{"compound": "spinel cadmium thiochromite", "space_group": "Fd-3m, cubic", "system": "ferromagnetic", "method": "PBEsol", "heat of formation [eV/atom]": -0.72}
{"compound": "matlockite-type BaFCl", "space_group": "P4/nmm", "system": "-0.5% uniaxial strain along [110]", "method": "HSE06@PBE", "calculated Eg [eV]": 6.86}
{"compound": "Hg1 Pb1 S1 Te1", "space_group": "R3m, rhombohedral", "method": "PBEsol", "ρ [g cm⁻³]": 7.581, "average nearest-neighbour interatomic distance [Å]": 2.723, "lattice parameter along the a axis [Å]": 4.797, "c [Å]": 18.72, "Pb-site bond length averaged over the 4 nearest neighbours [Å]": 2.849}
{"compound": "In4Al2P3Sb3", "space_group": "P3m1", "method": "MACE-MPA-0 (machine-learned potential)", "arithmetic mean of the Voigt and Reuss shear moduli [GPa]": 22.18, "Young's modulus (Voigt–Reuss–Hill average) [GPa]": 58.57, "elastic constant C11 [GPa]": 90.38, "elastic constant C12 [GPa]": 39.62, "elastic constant C13 [GPa]": 34.17, "elastic constant C33 [GPa]": 93.11}
{"compound": "Ag1 Au2 Co1 Sn4", "space_group": "P2/m, monoclinic", "method": "PBE", "V/N [Å³/atom]": 21.8}
{"compound": "Nb3V3Sn2", "space_group": "R32", "method": "PBE", "remark": "doubtful: it includes the strain energy of another functional's geometry", "heat of formation [eV/atom]": -0.08}
{"compound": "Fe1 Pd1", "space_group": "P-6m2, hexagonal", "method": "PET-OMat-S (machine-learned potential)", "V/N [Å³/atom]": 13.9}
{"compound": "C1 Hf1 N1 Ti1", "space_group": "P4/mmm, tetragonal", "system": "+0.5% equibiaxial strain in (001)", "method": "PBE", "strain along the (001) plane normal [%]": -0.211}
{"compound": "Sr2WO5", "space_group": "Pnma", "system": "+3% biaxial strain in the (001) plane", "method": "MACE-MPA-0 (machine-learned potential)", "V/N [Å³/atom]": 14.9}
{"compound": "ordered Nb0.5Ta0.5ZrSi2", "space_group": "Pmmm, orthorhombic", "method": "PET-MAD-S 1.6 (machine-learned potential)", "remark": "without LO-TO splitting", "highest phonon wavenumber at q = 0 (without LO–TO splitting) [cm-1]": 368}
{"compound": "ordered In0.75Ga0.25Se0.75S0.25", "space_group": "P3m1, trigonal", "system": "ε_biax = +3% in the (0001) plane, all other strains zero", "method": "LDA", "strain energy Es [meV per atom]": 14.17, "mean biaxial stress (tension positive) [GPa]": 2.672}
{"compound": "L12 Fe3Pd", "method": "PBE", "V/N [Å³/atom]": 13.0, "observed": "volume 13.91 Å³/atom (diffraction)"}
{"compound": "Ir1 O4 Rh1", "space_group": "Pmn21, orthorhombic", "system": "uniaxially strained by +2.25% along [100]", "method": "MACE-MPA-0 (machine-learned potential)", "strain energy Es [meV per atom]": 5.922, "longitudinal stress in uniaxial tension (+) or compression (−) [GPa]": 7.720}
{"compound": "Cu2 O3 Sr1", "space_group": "Cmmm, orthorhombic", "system": "under 4.5 GPa", "method": "r2SCAN", "V/N [Å³/atom]": 12.6}
{"compound": "ordered PbSn2S1.5Se1.5", "space_group": "P2/m, monoclinic", "system": "-1.6% equibiaxial strain in (001)", "method": "PBE", "strain energy Es [meV per atom]": 3.582, "mean biaxial stress (tension positive) [GPa]": -1.323}
{"compound": "omega-phase titanium", "method": "PBEsol", "lattice parameter along the a axis [Å]": 4.513, "c [Å]": 2.797, "ρ [g cm⁻³]": 4.834, "average nearest-neighbour interatomic distance [Å]": 2.669, "observed": "a = 4.625, c = 2.813 Å (ω); Ti (P63/mmc): density 4540 kg/m³ (at STP)"}
{"compound": "zinc-blende gallium monoarsenide", "method": "PBE+D3", "CBM effective mass [mₑ]": 0.02, "observed": "electron mass 0.067 m_e (bulk)"}
{"compound": "Cl1 F1 Li2", "space_group": "P4/mmm, tetragonal", "system": "+3% uniaxial deformation along [100], cell otherwise fixed", "method": "HSE06@PBE", "calculated direct gap Eg,dir [eV]": 7.882}
{"compound": "Mg1 O2 Sn1", "space_group": "P4mm, tetragonal", "method": "rev-vdW-DF2", "V/N [Å³/atom]": 17.6}
{"compound": "ordered Ge0.5Si0.5O2", "space_group": "Cmmm, orthorhombic", "system": "uniaxially strained by -1% along [100]", "method": "PBE", "largest O–ligand distance in the first coordination shell [Å]": 1.950, "average strain perpendicular to the loading direction [%]": 0.120}
{"compound": "B2 CoFe", "space_group": "Pm-3m", "system": "-1% biaxial strain in the (001) plane", "method": "MEAM (force field)", "lowest optical phonon frequency at Γ (imaginary shown as negative) [cm-1]": 287.1}
{"compound": "hcp Ni", "space_group": "P63/mmc", "method": "PBEsol", "VRH Poisson's ratio": 0.327, "isotropic aggregate VP [km/s]": 6.067, "polycrystalline shear wave velocity [km/s]": 3.078, "Debye temperature from elastic constants [K]": 470.6, "observed": "Ni (Fm-3m): longitudinal speed of sound 5.6 km/s (isotropic), transverse speed of sound 3000 m/s, or 3 km/s (298 K); Ni (face-centered cubic, Fm-3m): Debye temperature 450 K (calorimetric, low-temperature specific heat); Ni (fcc, Fm-3m): Poisson's ratio 0.31"}
{"compound": "ordered Mg0.5Zn0.5O", "space_group": "P3m1, trigonal", "method": "PBEsol", "heat of formation [eV/atom]": -2.10}
{"compound": "In4 Te1", "space_group": "P-421c, tetragonal", "method": "PBE", "remark": "doubtful: it includes the strain energy of another functional's geometry", "heat of formation [eV/atom]": 0.02}